Relaxed structures from a DFT study of 2H-MoSe2 (P63/mmc) with O on 2.08% of the Se sites (6.7×10²⁰ cm⁻³); bulk layered crystal, periodic array of neutral dopants, at the undoped r2SCAN+rVV10 lattice

They can include metastable forms, forms that only their symmetry keeps from distorting, and reference structures, such as a clean host or a free molecule. Many lattices were held, and may come from another functional.

A doped cell (24 Mo, 1 O and 47 Se atoms), relaxed in r2SCAN+rVV10 on the undoped crystal's lattice:
72
Lattice="9.916 -5.725 0 0 -11.45 0 0 0 -13.0926" pbc="T T T"
Se 6.611 -13.362 -11.477
Se 1.657 -10.502 -11.478
Se 4.959 -10.5 -11.477
Se 8.263 -10.5 -11.477
Se 0 -7.632 -11.477
Se 3.305 -7.637 -11.478
Se 6.611 -7.638 -11.477
Se 1.653 -4.775 -11.477
Se 4.958 -4.775 -11.477
Se 8.259 -4.777 -11.478
Se 0 -1.913 -11.478
Se 3.306 -1.913 -11.477
Mo 4.958 -12.409 -9.817
Mo 8.264 -12.409 -9.816
Mo 0 -9.546 -9.826
Mo 3.305 -9.546 -9.816
Mo 6.611 -9.546 -9.816
Mo 1.652 -6.684 -9.816
Mo 4.958 -6.683 -9.817
Mo 8.264 -6.683 -9.816
Mo 0 -3.821 -9.816
Mo 3.306 -3.821 -9.816
Mo 6.611 -3.821 -9.816
Mo 1.653 -0.958 -9.816
Se 8.269 -16.222 -8.158
Se 6.612 -13.363 -8.156
Se 1.647 -10.497 -8.159
Se 4.957 -10.5 -8.156
Se 8.264 -10.501 -8.156
Se 0 -7.645 -8.157
Se 3.304 -7.638 -8.156
Se 6.612 -7.637 -8.156
Se 1.652 -4.776 -8.156
Se 4.959 -4.775 -8.156
Se 0 -1.911 -8.156
Se 3.305 -1.912 -8.156
Se 6.692 -15.268 -4.921
Se 8.311 -12.46 -4.922
Se 4.969 -12.402 -4.944
Se 1.62 -12.322 -4.92
Se 3.225 -9.543 -4.921
Se 6.61 -9.533 -4.945
Se 1.606 -6.735 -4.922
Se 4.947 -6.677 -4.944
Se 8.296 -6.597 -4.921
Se 0 -3.797 -4.945
Se 3.306 -3.808 -4.945
O 0 -9.535 -4.252
Mo 6.624 -13.359 -3.272
Mo 3.305 -13.337 -3.288
Mo 4.945 -10.494 -3.288
Mo 8.275 -10.496 -3.289
Mo 3.292 -7.633 -3.272
Mo 6.612 -7.612 -3.288
Mo 1.641 -4.771 -3.289
Mo 4.971 -4.769 -3.289
Mo 0 -1.886 -3.272
Mo 8.366 -16.154 -3.218
Mo 1.55 -10.429 -3.218
Mo 0 -7.744 -3.22
Se 1.658 -12.383 -1.615
Se 4.96 -12.398 -1.623
Se 8.28 -12.399 -1.616
Se 3.296 -9.547 -1.615
Se 6.611 -9.534 -1.637
Se 1.636 -6.674 -1.616
Se 4.957 -6.673 -1.623
Se 8.258 -6.658 -1.615
Se 0 -3.809 -1.623
Se 3.306 -3.81 -1.638
Se 6.621 -3.822 -1.616
Se 0 -9.533 -1.42
